Simulation summary

1. Al2LaO6Sc (No. 155): PBE harmonic average of the effective mass of holes over crystal directions 1.010 mₑ
2. Ag3Au3Sn2 (No. 6): vdW-DF-C09 (remark: doubtful) average DOS within approximately ±0.2 eV of the Fermi level 0.301 states/eV per atom
3. ReS2Se2Ti, ultrathin sheet: LDA+SOC (remark: doubtful) workfunction 5.83 eV
4. CdZnSSe (P3m1), +2.4% biaxial strain in the (0001) plane, other dimensions held: PBE lowest q = 0 optical phonon frequency ν_opt (minus sign if imaginary) 50.30 1/cm
5. CoCuMo2 (P4/mmm), on the lattice of CoCuAl2: LDA net magnetization 0.00 μB/atom
6. AlCu2GaO4 (No. 162): PBEsol energy per atom referenced to the P-3m1 atomic arrangement -2.907 meV atom⁻¹
7. InN2Sc (No. 166), -2.25% [0001] uniaxial strain: PBEsol total energy per atom referenced to zero strain 5.947 meV atom⁻¹, uniaxial stress (tension positive) -7.094 GPa
8. MgMnSe2 (No. 8): PET-OMat-S+D3(BJ) (machine-learned potential) (remark: without LO-TO splitting) top zone-centre optical mode 316 1/cm
9. GeO4Ti (No. 65): HSE03 theoretical smallest valence-to-conduction band gap at the same k-point 2.530 eV
10. cubic double perovskite AlO6SbSr2, 15 GPa: PET-OMAD-S (machine-learned potential) volume 10.9 Å³/atom
11. As4MoNb (No. 8): PET-MAD-S 1.6 (machine-learned potential) lowest q = 0 optical phonon frequency ν_opt (minus sign if imaginary) 127.0 1/cm
12. GeSi7 (Pm): r2SCAN min. Ge–1NN distance 2.382 Å, d_max from Ge to its first coordination shell 2.409 Å
13. AsI3 (P-31m): GLLB-SC theoretical VBM–CBM gap 2.97 eV; vs lab value: AsI3 (R-3): band gap = 2.08 eV (293 K, indirect, optical absorption)
14. GaInO6Y2 (No. 187): MS2 theoretical smallest valence-to-conduction band gap at the same k-point 2.670 eV
15. SnO (stannous oxide) (No. 36): GW (G0W0 from PBE) theoretical smallest valence-to-conduction band gap at the same k-point 2.047 eV; vs lab value: SnO (P4/nmm): smallest direct gap = 2.27 eV
16. AsRuO3 (R3m), +1.6% biaxial strain in the (0001) plane, other dimensions held: PET-MAD-S 1.6 (machine-learned potential) total energy per atom referenced to zero strain 6.334 meV atom⁻¹, average in-plane normal stress (+ tensile, − compressive) 4.618 GPa
17. PbZrO3 (PZO) (No. 63), +0.8% [100] uniaxial strain: r2SCAN total energy per atom referenced to zero strain 0.585 meV atom⁻¹, uniaxial stress (tension positive) 1.869 GPa
18. Al2Sn (No. 71), 3 GPa: PBE d_max from Sn to its first coordination shell 3.166 Å, volumetric strain -4.757 %
19. O2SeSrTa (No. 123): PET-OMat-S (machine-learned potential) bulk elastic modulus 115 GPa
20. CGeSnTa (No. 156), 6 GPa: PET-MAD-S 1.6 (machine-learned potential) volume 17.8 Å³/atom
21. BiVSe4 (P2/m): LDA average DOS within approximately ±0.2 eV of the Fermi level 0.494 states/eV per atom, maximum local spin moment 0.000 μB, spin polarization ratio near the Fermi energy 40.64 %
22. N3Ti2Zr (No. 71), -0.5% equibiaxial strain in (001): PBEsol volume 10.1 Å³/atom
23. FeGe2 (Fmmm): CHGNet 0.3.0 (machine-learned potential) volume 14.4 Å³/atom
24. MgSe2Zn (No. 160), 1.5 GPa: PBEsol volumetric strain -2.531 %
25. HfN8Ti7 (No. 10): GFN1-xTB (tight binding) volume 9.2 Å³/atom
26. Fe2Ni8PdPt (No. 6), -4.5% uniaxial deformation along [001], cell otherwise fixed: PBE theoretical VBM–CBM gap 0.00 eV
27. gamma-Cu5Zn8, -0.5% equibiaxial strain in (001): PBE volume 13.4 Å³/atom; vs lab value: unstrained Cu5Zn8 (I-43m): volume = 13.46 Å³/atom (diffraction)
28. As3Cu4Mn4P (No. 38), -1% equibiaxial strain in (001): PBEsol (remark: not the ground state; doubtful) average in-plane normal stress (+ tensile, − compressive) -1.041 GPa
29. MnGe4Se2Te3 (I4mm): PBE (remark: doubtful) average DOS within approximately ±0.2 eV of the Fermi level 0.077 states/eV per atom, spin polarization ratio near the Fermi energy 27.66 %
30. Sb2Se2Te, ultrathin sheet, biaxial strain ε∥ = -1.6%: HSE06@PBE theoretical smallest valence-to-conduction band gap at the same k-point 1.280 eV
31. CoGePt5Si5 (No. 6): r2SCAN (remark: doubtful: it includes the strain energy of another functional's geometry) formation energy from the elements -0.52 eV per atom
32. IrPd2Ni5Si8 (Pm), +0.75% uniaxial strain along [100]: PBE average DOS within approximately ±0.4 eV of the Fermi level 0.308 states/eV per atom, total energy per atom referenced to zero strain 0.355 meV atom⁻¹, uniaxial stress (tension positive) 1.070 GPa